Computed values

With r2SCAN, we obtain for monoclinic BiPd₄Pt (space group C2/m) an electronic density of states near the Fermi level (within about 0.4 eV) of 0.690 states/eV per atom.
Calculations on tetragonal Au₂VZr₅ (space group P4̄m2) with PBEsol (remark: not the ground state) yield an electronic density of states near the Fermi level (within about 0.4 eV) of 0.962 states/eV per atom, a spin polarization near E_F of -2.08 %, a G_H of 65.03 GPa, a Young's modulus E in the Hill approximation of 168.3 GPa, a maximum zone-centre phonon frequency ω_max of the modelled cell of 256.0 cm^-1 and a largest single-site spin moment (m_max) of 0.753 μ_B.
Calculations on ThCr2Si2-type Ir₂GdSi₂ (-2% biaxial strain in the (001) plane) with HSE06 yield an electronic density of states near the Fermi level (within about 0.4 eV) of 0.246 states/eV per atom, a largest single-site spin moment (m_max) of 7.152 μ_B, an energy relative to the unstrained structure of 18.27 meV per atom and an average in-plane normal stress (+ tensile, − compressive) of -9.104 GPa.
With HSE12, we obtain for Sc2O (space group Fddd) an electronic density of states near the Fermi level (within about 0.4 eV) of 0.292 states/eV per atom.
With PBEsol, we obtain for Sr2Bi2S7 (space group Imma) (remark: doubtful) an electronic density of states near the Fermi level (within about 0.4 eV) of 0.241 states/eV per atom.
Calculations on monoclinic PbSnGe₇Si (space group Cm) with r2SCAN yield an electronic density of states near the Fermi level (within about 0.4 eV) of 0.060 states/eV per atom, a maximum zone-centre phonon frequency ω_max of the modelled cell of 374.9 cm^-1 and a ΔE_mix vs. Cm Sn₂Ge₇Si and Cm Pb₂Ge₇Si of 1.575 meV per atom.
With WC, we obtain for orthorhombic Ir₂Ru₄CrTi (space group Cmmm) an electronic density of states near the Fermi level (within about 0.4 eV) of 0.991 states/eV per atom.
Calculations on indium(III) antimonide-IV (space group Cmcm) with r2SCAN yield an electronic density of states near the Fermi level (within about 0.4 eV) of 0.376 states/eV per atom.
Calculations on cubic Mn₄Ni₃Co (space group Im3̄m) with PBEsol yield an electronic density of states near the Fermi level (within about 0.4 eV) of 0.753 states/eV per atom, a spin polarization near E_F of -0.49 %, a G_H of 85.95 GPa, a Young's modulus E in the Hill approximation of 222.5 GPa, a maximum zone-centre phonon frequency ω_max of the modelled cell of 293.3 cm^-1 and a largest single-site spin moment (m_max) of 3.353 μ_B.
Calculations on ZnCuO2 (space group P4/mmm) with vdW-DF3-opt1 yield an electronic density of states near the Fermi level (within about 0.4 eV) of 0.362 states/eV per atom and a ΔE_mix vs. Fm3̄m ZnO and Fm3̄m CuO of 0.162 meV per atom.
With PBEsol, we obtain for rhombohedral Ge₄As₇N (space group R3) (on the lattice of Si4As7N) an electronic density of states near the Fermi level (within about 0.4 eV) of 0.261 states/eV per atom.
With vdW-DF-cx, we obtain for CoPt2Ni (space group P-1) an electronic density of states near the Fermi level (within about 0.4 eV) of 1.291 states/eV per atom, a spin polarization near E_F of -57.95 % and a largest single-site spin moment (m_max) of 1.855 μ_B.
With HSE06, we obtain for LaZn3Si (space group Fmm2) an electronic density of states near the Fermi level (within about 0.4 eV) of 0.219 states/eV per atom.
With optB88-vdW, we obtain for monoclinic Al₂InPSb₂ (space group Cm) an electronic density of states near the Fermi level (within about 0.4 eV) of 0.062 states/eV per atom.
With r2SCAN, we obtain for monoclinic BiAlS₂ (space group C2/c) an electronic density of states near the Fermi level (within about 0.4 eV) of 0.099 states/eV per atom.
Calculations on monoclinic TiHfSe₄ (space group C2/c) with rVV10 yield an electronic density of states near the Fermi level (within about 0.4 eV) of 0.307 states/eV per atom, a G_H of 22.40 GPa, a Young's modulus E in the Hill approximation of 55.74 GPa, a maximum zone-centre phonon frequency ω_max of the modelled cell of 254.6 cm^-1 and a VRH Poisson's ratio of 0.244.
With HSE06, we obtain for fcc yttrium dihydride an electronic density of states near the Fermi level (within about 0.4 eV) of 0.186 states/eV per atom.
With PBEsol, we obtain for InAu2Bi (space group P1) an electronic density of states near the Fermi level (within about 0.4 eV) of 0.386 states/eV per atom and a maximum zone-centre phonon frequency ω_max of the modelled cell of 124.2 cm^-1.
With PBEsol, we obtain for BaPd4O8 (space group R-3m) (remark: doubtful: a missing or small moment may come from starting with too little spin, or none) an electronic density of states near the Fermi level (within about 0.4 eV) of 0.824 states/eV per atom.
Calculations on NiCu2Ag (space group P2/m) with LDA yield an electronic density of states near the Fermi level (within about 0.4 eV) of 0.636 states/eV per atom and a largest single-site spin moment (m_max) of 0.000 μ_B.
Calculations on orthorhombic GaPt₃ (space group Fmmm) with HSE06 yield an electronic density of states near the Fermi level (within about 0.4 eV) of 0.627 states/eV per atom and a maximum zone-centre phonon frequency ω_max of the modelled cell of 190.5 cm^-1.
With PBEsol, we obtain for monoclinic GaAlFe₄Zr₄ (space group C2/m) an electronic density of states near the Fermi level (within about 0.4 eV) of 0.914 states/eV per atom, a G_H of 52.15 GPa, a Young's modulus E in the Hill approximation of 141.0 GPa, a maximum zone-centre phonon frequency ω_max of the modelled cell of 350.1 cm^-1, a ΔE_mix vs. Immm Zr₂Fe₂Al and Immm Zr₂Fe₂Ga of -0.356 meV per atom and a VRH Poisson's ratio of 0.351.
Calculations on rock-salt GaP (space group Fm-3m) with r²SCAN+SOC yield an electronic density of states near the Fermi level (within about 0.4 eV) of 0.448 states/eV per atom.
With HISS, we obtain for tetragonal ZrGe₅Ta₂C₂ (space group I4/mmm) an electronic density of states near the Fermi level (within about 0.4 eV) of 0.555 states/eV per atom.
With SOGGA, we obtain for BaSrCu3O5 (space group Amm2) an electronic density of states near the Fermi level (within about 0.4 eV) of 0.286 states/eV per atom.
Measurements on LaMn2Ge2 (I4/mmm) find an ordered moment of 3.13 μB (for Mn, roughly, the total of in-plane spiral and ferromagnetic components, at 28 K, by neutron diffraction, on a powder). With HSEsol, we obtain for LaMn2Ge2 (space group Fmmm) an electronic density of states near the Fermi level (within about 0.4 eV) of 0.277 states/eV per atom, a spin polarization near E_F of -32.42 % and a largest single-site spin moment (m_max) of 4.223 μ_B.
With rVV10, we obtain for monoclinic TaS₂ (tantalum(IV) sulfide) (space group Cm) an electronic density of states near the Fermi level (within about 0.4 eV) of 0.652 states/eV per atom.
Calculations on Ta3Nb3C4 (space group Amm2) with PBEsol yield an electronic density of states near the Fermi level (within about 0.4 eV) of 0.425 states/eV per atom, a G_H of 157.0 GPa, a Young's modulus E in the Hill approximation of 399.1 GPa, a maximum zone-centre phonon frequency ω_max of the modelled cell of 560.9 cm^-1, a ΔE_mix vs. P4/mbm Nb₃C₂ and P4/mbm Ta₃C₂ of -1.761 meV per atom and a VRH Poisson's ratio of 0.271.
Calculations on monoclinic Co₂FeIr₆Zr₃ (space group C2/m) with MS-B86bl (remark: not the ground state) yield an electronic density of states near the Fermi level (within about 0.4 eV) of 0.728 states/eV per atom, a spin polarization near E_F of -7.01 % and a largest single-site spin moment (m_max) of 2.212 μ_B.
With r²SCAN+SOC, we obtain for B1 hafnium mononitride an electronic density of states near the Fermi level (within about 0.4 eV) of 0.289 states/eV per atom.
With PBEsol, we obtain for orthorhombic Co₂V₃Zr (space group Fmm2) an electronic density of states near the Fermi level (within about 0.4 eV) of 1.216 states/eV per atom, a G_H of 45.02 GPa, a Young's modulus E in the Hill approximation of 125.2 GPa, a maximum zone-centre phonon frequency ω_max of the modelled cell of 331.4 cm^-1, a VRH Poisson's ratio of 0.391 and a longitudinal sound velocity v_l (polycrystalline) of 5.814 km/s.
Calculations on hexagonal Ga₃AlAg₆Ba₂ (space group P6̄m2) with PBEsol (remark: doubtful) yield an electronic density of states near the Fermi level (within about 0.4 eV) of 0.503 states/eV per atom.